Q: What does r2SCAN+rVV10 give for trigonal CrPoI (space group P$\bar{3}$m1)?
A: The volume per atom is 30.5 Å³/atom.

Task: estimate the r2SCAN result for Si8B12P (space group C2/m) (no spin).
Answer: volume per atom 12.4 Å³/atom

Q: What does r2SCAN give for SrGa2TiO6 (space group C2/c) (no spin)?
A: The volume per atom is 12.6 Å³/atom.

Task: estimate the HSE06 result for rhombohedral Ca$_{2}$Fe$_{6}$O$_{11}$ (space group R$\bar{3}$m).
Answer: volume per atom 14.8 Å³/atom

Task: estimate the r2SCAN+rVV10 result for YMnTe3 (space group P4/nmm).
Answer: volume per atom 28.6 Å³/atom

Q: What does r2SCAN+rVV10 give for trigonal BiNbSe$_{4}$ (space group P3)?
A: The volume per atom is 26.0 Å³/atom.

When RbPO3 (P21/c) is measured, the volume is 16.50 Å³/atom (diffraction).
Task: estimate the r2SCAN result for rhombohedral RbPO$_{3}$ (space group R3m).
Answer: volume per atom 18.5 Å³/atom

Task: estimate the r2SCAN+U result for monoclinic NbVF$_{6}$ (space group P2/c).
Answer: volume per atom 14.6 Å³/atom

Task: estimate the r2SCAN result for Y2MnAl3 (space group R-3m).
Answer: volume per atom 20.1 Å³/atom

Task: estimate the r2SCAN result for tetragonal Nd$_{2}$Cu$_{4}$PdO$_{8}$ (space group P4/mmm).
Answer: volume per atom 13.8 Å³/atom

Q: What does r2SCAN+U give for monoclinic NiV$_{2}$Cl$_{6}$ (space group C2/m)?
A: The volume per atom is 22.4 Å³/atom.

As measured, LaHg2 (P6/mmm) has a volume of 25.83 Å³/atom (diffraction).
Q: What does r2SCAN give for hexagonal LaHg$_{2}$ (space group P6$_{3}$/mmc)?
A: The volume per atom is 25.9 Å³/atom.

Q: What does r2SCAN give for TiSn2O4 (space group C2/m)?
A: The volume per atom is 16.2 Å³/atom.

Task: estimate the r2SCAN+rVV10 result for monoclinic YBiIrSe$_{5}$ (space group Pm).
Answer: volume per atom 25.5 Å³/atom

Experiment gives NiSe2 (Pa-3) a volume of 17.65 Å³/atom (diffraction).
Q: What does r2SCAN+rVV10 give for NiSe2 (space group P63/mmc)?
A: The volume per atom is 20.2 Å³/atom.

Task: estimate the r2SCAN+rVV10 result for cubic LiHg$_{4}$SbTe$_{3}$ (space group P$\bar{4}$3m).
Answer: volume per atom 31.6 Å³/atom

Q: What does r2SCAN+rVV10 give for monoclinic Sr$_{2}$Hf$_{2}$S$_{7}$ (space group C2/m)?
A: The volume per atom is 22.7 Å³/atom.

Task: estimate the r2SCAN+rVV10 result for tetragonal CrTe₂Zn (space group I4̄2d, tetragonal).
Answer: volume per atom 29.1 Å³/atom

Q: What does r2SCAN+rVV10 give for triclinic K$_{2}$NiC$_{25}$N(PF$_{6}$)F$_{4}$ (space group P1)?
A: The volume per atom is 12.9 Å³/atom.

Q: What does r2SCAN give for rhombohedral Sc$_{4}$InN$_{5}$ (space group R$\bar{3}$m)?
A: The volume per atom is 11.6 Å³/atom.

Q: What does r2SCAN give for monoclinic W$_{9}$Si$_{34}$ (space group C2/m) (NSP calculation)?
A: The volume per atom is 15.8 Å³/atom.

Task: estimate the r2SCAN result for tetragonal BaMgPb (space group P4/nmm).
Answer: volume per atom 34.2 Å³/atom

Task: estimate the r2SCAN+U result for hexagonal Cu$_{5}$FeSc$_{2}$Ga$_{4}$O$_{13}$ (space group P$\bar{6}$m2).
Answer: volume per atom 11.5 Å³/atom

Task: estimate the r2SCANh result for rhombohedral H₆ThY₃ (space group R3̄m, rhombohedral).
Answer: volume per atom 14.1 Å³/atom

Q: What does r2SCAN give for Mn2Ir3Al2 (space group I4/mmm)?
A: The volume per atom is 13.7 Å³/atom.

Task: estimate the r2SCAN result for BaMnTaN3 (space group I4mm).
Answer: volume per atom 15.6 Å³/atom

Q: What does r2SCAN+U give for monoclinic Ni$_{7}$O$_{8}$ (space group C2/m)?
A: The volume per atom is 9.5 Å³/atom.

Task: estimate the r2SCAN+rVV10 result for orthorhombic Zr$_{2}$PON (space group Pnnm).
Answer: volume per atom 14.4 Å³/atom

Task: estimate the r2SCAN+U result for rhombohedral Li$_{4}$Cu$_{3}$NiO$_{7}$F (space group R3m).
Answer: volume per atom 8.7 Å³/atom

Task: estimate the r2SCAN result for orthorhombic HoNiPb$_{5}$ (space group Pmm2).
Answer: volume per atom 27.1 Å³/atom

Q: What does r2SCAN give for monoclinic Sr$_{3}$LaWN$_{5}$ (space group P2$_{1}$/c)?
A: The volume per atom is 18.1 Å³/atom.

Task: estimate the r2SCAN+rVV10 result for BaSr3Ag4Bi4 (space group P2/m).
Answer: volume per atom 30.4 Å³/atom